| formula | space group | system | functional | remark | conduction band minimum below the vacuum level [eV] | measured |
|---|---|---|---|---|---|---|
| (100)-oriented tetragonal K₂MgCl₄ surface | I4/mmm | 7.4 Å film | PBEsol | - | 1.81 | - |
| (100)-oriented monoclinic Sn₂ZnO₃ surface | C2/m | 8.9 Å film | r2SCAN | - | 2.90 | - |
| α-Al2O3 | R-3c | (0001) surface, 8.7 Å film | LDA | - | 2.13 | Al2O3 (amorphous): electron affinity 3 eV |
| (010)-oriented orthorhombic GeSi₃O₈ surface | Immm | 9.0 Å film | PBEsol | - | 4.72 | - |
| (101̄0)-oriented wurtzite zinc oxide surface | - | 8.5 Å film | PBEsol+D3 | - | 4.67 | electron affinity 4.6 eV ((10-10) face) |
| rhombohedral boron nitride | - | two-dimensional structure, 3 layers | LDA | doubtful | 2.36 | BN (cubic, F-43m): electron affinity -0.3 eV |
| (010)-oriented H-lanthanum borate surface | - | 7.7 Å film | r2SCAN | - | 2.32 | - |
| (112̄0)-oriented rhombohedral In₄GaP₅ surface | R3m | 6.1 Å film | PBEsol | - | 4.73 | - |
| ScSbSeTe2 | R3m | sheet, 1 layer | vdW-DF-C09 | doubtful | 3.38 | - |
| (311)-oriented antifluorite lithium telluride surface | - | 11.8 Å film | PBEsol | - | 2.46 | - |
| (100)-oriented tetragonal hafnia surface | - | 7.2 Å film | r2SCAN | - | 1.79 | HfO2 (phase not stated): electron affinity 2.7 eV |
| (0001)-oriented alpha-gallium(III) oxide surface | R3̄c | 6.8 Å film | revTPSS | - | 4.13 | Ga2O3 (C2/m): electron affinity 4 eV |